{"formula": "monoclinic LuScAl4S8", "sg": "C2/m, monoclinic", "case": "keeping the LuScIn4S8 lattice", "xc": "PBEsol", "density of states within about 0.4 eV of the Fermi level [states/eV per atom]": 0.397}
{"formula": "monoclinic Co2RuAl2", "sg": "C2/m, monoclinic", "xc": "LDA", "density of states within about 0.4 eV of the Fermi level [states/eV per atom]": 0.929, "spin polarisation near the Fermi level [%]": -33.09, "largest spin moment on one atom [μB]": 1.181}
{"formula": "hexagonal Si5C", "sg": "P-6m2, hexagonal", "case": "-3% axial strain along [1-100] at fixed cross-section", "xc": "AM05", "density of states within about 0.4 eV of the Fermi level [states/eV per atom]": 0.150}
{"formula": "cubic VW", "sg": "Pm-3m, cubic", "case": "1/1 superlattice", "xc": "MN15-L", "density of states within about 0.4 eV of the Fermi level [states/eV per atom]": 0.855}
{"formula": "monoclinic K3Hf2ZrTe6", "sg": "Cm, monoclinic", "xc": "r2SCAN", "density of states within about 0.4 eV of the Fermi level [states/eV per atom]": 0.504, "highest zone-centre vibration of the computed cell [cm⁻¹]": 195.8, "energy of mixing from KZrTe2 and KHfTe2 in the R3m structure [meV/atom]": -2.262}
{"formula": "tetragonal Y6Pd2LiAg3", "sg": "I4mm, tetragonal", "xc": "PBEsol", "density of states within about 0.4 eV of the Fermi level [states/eV per atom]": 0.779, "shear modulus (Hill average) [GPa]": 29.90, "Young's modulus (Hill average) [GPa]": 78.88, "highest zone-centre vibration of the computed cell [cm⁻¹]": 328.0, "energy of mixing from Y3PdAg2 and Y3PdLi2 in the P4/mmm structure [meV/atom]": -13.18, "Poisson's ratio (Hill average)": 0.319}
{"formula": "rock-salt HfC", "xc": "PBEsol", "density of states within about 0.4 eV of the Fermi level [states/eV per atom]": 0.145, "shear modulus (Hill average) [GPa]": 192.7, "Young's modulus (Hill average) [GPa]": 462.0, "elastic constant C11 [GPa]": 550.5, "elastic constant C12 [GPa]": 108.2, "elastic constant C44 [GPa]": 175.8, "expt.": "shear modulus 179 GPa (ceramic, 298 K, self-bonded sintered compact), Young's modulus 420 GPa (rocksalt, 298 K), C11 500 GPa, C12 114 GPa (B1 NaCl, 298 K), C44 180 GPa (B1 NaCl, 298 K)"}
{"formula": "monoclinic Hf4Si3Ge", "sg": "Pm, monoclinic", "xc": "WC", "density of states within about 0.4 eV of the Fermi level [states/eV per atom]": 0.263}
{"formula": "hexagonal Y3Cu2PdIn3", "sg": "P-62m, hexagonal", "xc": "LDA", "density of states within about 0.4 eV of the Fermi level [states/eV per atom]": 0.582}
{"formula": "monoclinic SnGe5", "sg": "Cm, monoclinic", "xc": "r2SCAN+rVV10+SOC", "density of states within about 0.4 eV of the Fermi level [states/eV per atom]": 0.053}
{"formula": "monoclinic FeRu3Pt8", "sg": "C2/m, monoclinic", "xc": "AM05", "remark": "not the ground state; doubtful", "density of states within about 0.4 eV of the Fermi level [states/eV per atom]": 1.135}
{"formula": "YSc5Se3S3", "sg": "Cm", "xc": "LDA", "density of states within about 0.4 eV of the Fermi level [states/eV per atom]": 0.358}